DFT results

Q: What does RPBE give for hcp Co (space group P63/mmc) (started as P-3m1)?
A: The density of states within about 0.2 eV of the Fermi energy is 0.861 states/eV per atom, the spin polarisation of the electronic states near the Fermi level is -65.85 % and the maximum local spin moment is 1.631 μ_B.
When it is measured, the ordered moment is 1.71 μB (powder, for Co).